lithium zirconium oxide (010) surface in Cmmm, 9.5 Å film by HSE06 → computed energy gap 5.36 eV; vs experimental value: bulk Li2ZrO3 (C2/c): smallest direct gap = 5.5 eV (powder, UV-vis diffuse reflectance)
Sr2AuN in P21/m, (010) surface, 7.8 Å film by HISS (remark: doubtful: the gap is so narrow that the bands may be crossed or inverted) → computed energy gap 0.11 eV
platinum gold antimonide Pt$_{3}$AuSb$_{8}$ in R$\bar{3}$, (0001) surface, 7.5 Å film by HSE06 → computed energy gap 0.00 eV
ClErO$_{3}$Se in Pnma by HSEsol (remark: doubtful) → computed energy gap 5.58 eV
cesium sodium hydride CsNa$_{2}$H$_{3}$ in Immm by HSEsol → computed energy gap 3.68 eV
CaZn4Al2 in I4/mmm, (101) surface, 4.1 Å film by optB86b-vdW → computed energy gap 0.00 eV
TaWMo$_{2}$ intermetallic in Immm, (010) surface, 4.5 Å film by HSE06 → computed energy gap 0.00 eV
Pd2NiAu3Sn6 in C2/m, (110) surface, 4.0 Å film by HSE06 → computed energy gap 0.00 eV
tantalum molybdenum nitride TaMoN$_{2}$ in P$\bar{6}$m2, (11$\bar{2}$0) surface, 4.3 Å film by r2SCAN+SOC → computed energy gap 0.00 eV
barium strontium gold arsenide BaSrAu$_{2}$As$_{2}$ in I$\bar{4}$m2 by PBEsol (remark: doubtful: it relaxed to a cell whose proportions differ from the given one's by over 8%) → computed energy gap 0.00 eV
scheelite-type potassium tetraoxotechnetate(VII), (001) surface, 6.3 Å film by r2SCAN → computed energy gap 3.85 eV
V4Ni2P3 in Amm2, (010) surface, 20.9 Å film by HISS → computed energy gap 0.00 eV